Ca5As7P (Cm) / DFT-PBEsol / harmonic average of the effective mass of holes over crystal directions: 0.283 m₀ / Voigt–Reuss–Hill shear modulus: 32.55 GPa / Young's modulus (Voigt–Reuss–Hill average): 79.94 GPa / max. Γ phonon freq. (computed cell): 377.7 cm⁻¹ / ΔE_mix vs. C2/m Ca₅P₈ and C2/m Ca₅As₈: -10.32 meV/atom / ν_VRH: 0.228
tetragonal Ge1 Si3 (#115), +1.5% (001) biaxial strain / PET-OMAD-S (machine-learned potential) / average lattice thermal conductivity at 300 K: 63.50 W/m-K / κL perpendicular to c at 300 K: 67.94 W/m-K / κL,c(300 K): 54.62 W/m-K / directionally averaged lattice thermal conductivity at 300 K without isotope scattering: 69.81 W/m-K [experimental value: Si0.75Ge0.25 (alloy, amorphous): thermal conductivity 0.76 W/(m K) (298 K, cross-plane, sputtered film), thermal conductivity 0.76 W/(m K) (298 K, sputtered film, out-of-plane), thermal conductivity 0.76 W/(m K) (film, differential 3-omega)]
tetragonal Ge3 S8 Si1 (#121) / rVV10 / E_form: -0.48 eV atom⁻¹
tetragonal Cr1 N1 (#139) / hybrid DFT (HSE06) / largest atomic spin magnetic moment: 2.541 μB [experimental value: Cr1 N1 (orthorhombic, Pnma): ordered moment 2.4 μB (for Cr)]
cubic Co4 Ge4 Nb3 Ta1 (#215) / DFT (r2SCAN) / volume: 15.2 Å³/atom
Cu2In (Fd-3m) / HISS / volume: 14.9 Å³/atom
orthorhombic As1 Ga1 In1 Sb1 (#25) / N12 / volume: 28.4 Å³/atom
trigonal Mg1 Sc1 Zr1 (#156) / HSE12 (remark: without LO-TO splitting) / highest phonon wavenumber at q = 0 (without LO–TO splitting): 231 cm⁻¹
rhombohedral Al1 Ga1 In3 P5 (#160) / DFT (r2SCAN) / computed band-gap energy: 1.17 eV
monoclinic I6 In1 K3 Tl2 (#8) / MS2 / computed band-gap energy: 2.83 eV
monoclinic As3 Be2 P1 Sn2 (#5) / hybrid DFT (HSE06) / shortest Be–neighbor distance in the first coordination shell: 2.188 angstrom / distance from beryllium to the furthest atom in its first coordination sphere: 2.281 angstrom
InZn3GaSe6 (R3m) / HSE06+D3(BJ) / computed band-gap energy: 0.46 eV
monoclinic As2 Br3 Sb1 Sr6 (#12) / DFT (r2SCAN) / average ε∞: 5.242 / n_avg (long-wavelength limit, mean over directions): 2.290
rhombohedral Al2 B1 Ga2 P5 (#160) / DFT-PBEsol / K0: 93 GPa
rhombohedral Ba2 S1 Te1 (#160) / hybrid DFT (HSE06) / computed direct band gap: 2.761 eV
rhombohedral Ga1 In1 N4 Sc2 (#160), ε_[0001] = +2.4%, uniaxial / DFT (r2SCAN) / volume: 11.4 Å³/atom
RbCs2OCl (P4/mbm) / MACE-MPA-0+D3(BJ) (machine-learned potential) / Voigt–Reuss–Hill shear modulus: 8.32 GPa / Young's modulus (Voigt–Reuss–Hill average): 21.77 GPa / elastic stiffness c11: 25.30 GPa / elastic stiffness c12: 13.36 GPa / elastic stiffness c13: 14.71 GPa / elastic stiffness c33: 36.87 GPa
GeSiC (Imm2), -1.5% uniaxial strain along [100] / hybrid DFT (HSE06) / E(ε) − E(0): 3.034 meV/atom / σ (uniaxial, tension positive): -4.421 GPa
AuO2F6 (P-1), at 4 GPa / HSE06+D3(BJ) / volume: 11.8 Å³/atom [experimental value: AuO2F6 (P-1) at ambient pressure: volume 13.06 Å³/atom (diffraction)]
rhombohedral Pb1 Sn1 Te2 (#160) / DFT (LDA) / volume: 32.4 Å³/atom
rhombohedral C3 Ta2 V2 (#160) / PET-MAD-S 1.6 (machine-learned potential) / Voigt–Reuss–Hill shear modulus: 157.8 GPa / Young's modulus (Voigt–Reuss–Hill average): 388.7 GPa / elastic stiffness c11: 463.9 GPa / elastic stiffness c12: 121.3 GPa / elastic stiffness c13: 143.3 GPa / elastic stiffness c33: 430.6 GPa
orthorhombic Ba3 Ca1 Te4 (#65), +1% (001) biaxial strain / DFT (r2SCAN) (remark: without LO-TO splitting) / highest phonon wavenumber at q = 0 (without LO–TO splitting): 152 cm⁻¹
cubic Bi1 Li12 Sb3 (#221) / DFT (r2SCAN) / harmonic average of the effective mass of holes over crystal directions: 0.280 m₀ / ΔE_mix vs. Fm3̄m Li₃Sb and Fm3̄m Li₃Bi: 0.578 meV/atom
B5P2AsBiSb (P1) / DFT-PBEsol (remark: doubtful) / electron effective mass m*: 0.28 m₀